At the r²SCAN+rVV10 level, RhSb3 in Im-3 shows a compression modulus of 102 GPa. Measurements on it find a bulk modulus of 95 GPa (skutterudite). At the r²SCANh level, chrysoberyl (beryllium aluminate) shows a compression modulus of 242 GPa. In the lab, it shows a bulk modulus of 242 GPa (high-pressure X-ray diffraction). At the rev-vdW-DF2 level, NaCl-type barium oxide shows a compression modulus of 75 GPa. Measurements on it find a bulk modulus of 66.2 GPa (halite, 298 K, isothermal, K' fixed at 5.7). According to r²SCAN+D3, GdCOB in Cm has a compression modulus of 111 GPa.